With r2SCAN meta-GGA, we obtain for a (001) slab of Ta5Re2Os8Al5 (P4/mmm, #123) a surface energy of 2.77 J/m2.
With r2SCAN meta-GGA, we obtain for Ni2CuSi2 (P2_1/m, #11) a formation energy of -0.31 eV/atom.
With r2SCAN meta-GGA, we obtain for GeTcO4 (P21/c) a largest atomic moment of 1.27 μB, a magnetisation of 0.00 T and a lead of parallel spins over the best other order of -209 meV per magnetic atom.
With r2SCAN meta-GGA, we obtain for Hf5Fe2Cu (P4/mmm, #123) a volume of 17.6 Å³/atom.
Calculations on Ti2OSe2 (P21/m) with r2SCAN+rVV10 yield a formation energy of -1.91 eV/atom.
Calculations on Mn2Ni5Ga (I4/mmm, #139) with r2SCAN meta-GGA yield a largest atomic moment of 3.55 μB, a magnetisation of 0.00 T, a size of the spin polarisation at Fermi level of 0.00 % and a lead of parallel spins over the best other order of -125 meV per magnetic atom.
Calculations on LiCu3Mn5O12 (I2_12_12_1, #24) with r2SCAN+U yield a formation energy of -1.65 eV/atom.
Calculations on BaSrY2S5 (P2_1/m, #11) with r2SCAN meta-GGA yield a net magnetic moment of 0.00 μB/atom.
With r2SCAN+U, we obtain for LiV2O4 (Imma, #74) a formation energy of -2.49 eV/atom.
Calculations on Ba3Sc2N4 (C2/c, #15) with r2SCAN meta-GGA yield a density of 5.08 g/cm³ and a cohesive energy of 4.87 eV/atom.
With r2SCAN+D4, we obtain for Li2CdGe (P63/mmc) a bulk modulus of 41 GPa.
Experimentally, TiIrSb (F-43m) has a smallest direct gap of 2.4 eV (powder, diffuse reflectance). Calculations on half-Heusler TiIrSb (F-43m, #216) with r2SCAN meta-GGA yield a calculated least direct gap of 1.95 eV.
Calculations on a (211) slab of Lu5Cu3O12 (I2_13, #199) with r2SCAN+U yield a surface energy of 0.97 J/m2.
Experimentally, BeO (P63mc) has a band gap of 10.6 eV (wurtzite). Calculations on bromellite (BeO) with HSE06 hybrid DFT yield a calculated least direct gap of 9.62 eV.
With r2SCAN+U+rVV10, we obtain for CoTaO4 (P2_1/c, #14) a calculated least direct gap of 1.68 eV.
Calculations on HoMnPS (P4/nmm, #129) with r2SCAN+rVV10 yield a formation energy of -1.44 eV/atom.
Calculations on KMn2F7 (Cmce, #64) with r2SCAN+U yield a formation energy of -2.79 eV/atom.
With r2SCAN+U, we obtain for Fe2O(O2)2 (I422) a weak magnetisation μ0M of 6.2 mT.
Measurements on ZnTi1.5O4 (alloy, spinel, Fd-3m) find a density of 4.52 g/cm³ (X-ray density). Calculations on Zn2Ti3O8 (P2_1, #4) with r2SCAN meta-GGA yield a density of 3.46 g/cm³, an energy above competing phases of 164 meV/atom and a cohesive energy of 5.71 eV/atom.
With r2SCAN+rVV10, we obtain for LiCuIn2Te4 (P222_1, #17) a formation energy of -0.53 eV/atom.
Calculations on AgMo(PO4)F2 (P2_12_12_1, #19) with r2SCAN+rVV10 yield a largest atomic moment of 1.06 μB, a magnetisation of 0.21 T and a lead of parallel spins over the best other order of 5 meV per magnetic atom.
Calculations on a (110) slab of Ba2AgScO4 (P4/mmm, #123) with r2SCAN meta-GGA yield a surface energy of 0.84 J/m2.
Calculations on InNbS2 (P-6m2, #187) with r2SCAN meta-GGA yield a net magnetic moment of 0.00 μB/atom.
Calculations on CuZr2O5 (Cmmm, #65) with PET-OMat, harmonic, on a structure that the potential relaxed and DFT didn't yield a lowest optical phonon at Γ (negative if imaginary) by a learned potential of 85 cm⁻¹, a highest phonon at Γ without the LO shift by a learned potential of 602 cm⁻¹, a lowest phonon among the waves that double the cell (negative if imaginary) by a learned potential of 9 cm⁻¹, a most imaginary phonon (negative, or 0 if there is none) by a learned potential of 0 cm⁻¹, a top of the phonon spectrum by a learned potential of 781 cm⁻¹ and a mean phonon frequency by a learned potential of 322 cm⁻¹.
With r2SCAN with spin-orbit coupling, we obtain for VGa3Sn (R-3m, #166) a band gap by r2SCAN with spin-orbit coupling of 0.00 eV.
Calculations on SrY2S4 (C2/m, #12) with r2SCAN meta-GGA yield a volume of 27.6 Å³/atom.
Calculations on BiGaO2(CO3) (Pbcm) with r2SCAN+rVV10 yield a volume of 12.3 Å³/atom.
With DFT (PBEsol), we obtain for the (01-13) surface of TiTaB2N (P3m1) a surface energy of 3.29 J/m2.
Calculations on Pt2IrO6 (P-3m1, #164) with r2SCAN meta-GGA yield a formation energy of -0.59 eV/atom.
With r2SCAN meta-GGA, we obtain for Ti3CrC (Cmcm, #63) a volume of 14.3 Å³/atom.
Calculations on Mn4RhAl (Amm2) with r2SCAN meta-GGA yield a shear modulus of 54 GPa and a Young's modulus of 139 GPa.
With r2SCAN+U, we obtain for SrCa5Mn2As2F10 (R-3m) a density of 3.74 g/cm³ and an energy above competing phases of 81 meV/atom.